Simulation summary

We ran GGA-PBEsol on ordered Ta₀.₅Nb₀.₅P (Imm2) (uniaxially strained by +0.5% along [010]) (remark: without LO-TO splitting) and found that its highest zone-center phonon is 400 cm-1. We ran revTPSS on AlN (Fm-3m) (uniaxially strained by +2% along [111]) (remark: without LO-TO splitting) and found that its highest zone-center phonon is 437 cm-1. As measured, AlN (F-43m) has a highest zone-centre phonon of 646 cm⁻¹ (film, infrared spectroscopic ellipsometry). When GaInCu₂O₄ (P-3m1) (shear strain of +3.38% between the [1-100] and [0001] directions) is calculated with GGA-PBEsol (remark: without LO-TO splitting), the highest zone-center phonon is 723 cm-1. When Mg₆Se₅Te (P3m1) is calculated with r²SCAN (remark: without LO-TO splitting), the highest zone-center phonon is 330 cm-1. We ran PET-OMat-S (machine-learned potential) on BaMnAsBi (I-4m2) (cell parameters taken from BaMnSbBi) (remark: without LO-TO splitting) and found that its highest zone-center phonon is 184 cm-1. We ran GGA-PBE on alpha-Sn (Fd-3m) (remark: without LO-TO splitting) and found that its highest zone-center phonon is 176 cm-1. Measurements on Sn (alpha (diamond cubic), Fd-3m) find a highest zone-centre phonon of 196.7 cm⁻¹ (film, 300 K, Raman mapping). We ran r2SCAN+rVV10 on ordered CuS₀.₅Se₀.₅ (P-6m2) (remark: without LO-TO splitting) and found that its highest zone-center phonon is 231 cm-1. We ran PET-OMat-S (machine-learned potential) on Al₃NiRu (I4mm) (remark: without LO-TO splitting) and found that its highest zone-center phonon is 418 cm-1. When In₂NP (P3m1) is calculated with MACE-MPA-0 (machine-learned potential) (remark: without LO-TO splitting), the highest zone-center phonon is 473 cm-1. We ran PET-OMat-S (machine-learned potential) on ordered W₀.₅Mo₀.₅ (Cmmm) (-1% (010) biaxial strain) (remark: without LO-TO splitting) and found that its highest zone-center phonon is 247 cm-1. We ran r²SCAN on an atomically thin sheet of WS₂ (ε_xx = +1%, other strain components zero, x ∥ shortest lattice vector) (remark: without LO-TO splitting) and found that its highest zone-center phonon is 434 cm-1. When fluorite-type CoSi2 (Fm-3m) (+2% uniaxial strain along [111]) is calculated with GGA-PBE (remark: without LO-TO splitting), the highest zone-center phonon is 328 cm-1. When Be₅CdS₃Te₃ (P3m1) is calculated with PET-OMAD-S (machine-learned potential) (remark: without LO-TO splitting), the highest zone-center phonon is 607 cm-1. We ran PET-OMat-S (machine-learned potential) on B2 AuMg (Pm-3m) (remark: without LO-TO splitting) and found that its highest zone-center phonon is 188 cm-1. When Zr₂BiKO₆ (C2/m) is calculated with GGA-PBE (remark: without LO-TO splitting), the highest zone-center phonon is 735 cm-1. We ran GFN1-xTB (tight binding) on CuPt-ordered Ga₀.₅Al₀.₅As (R3m) (uniaxially strained by +3% along [1-100]) (remark: without LO-TO splitting) and found that its highest zone-center phonon is 320 cm-1.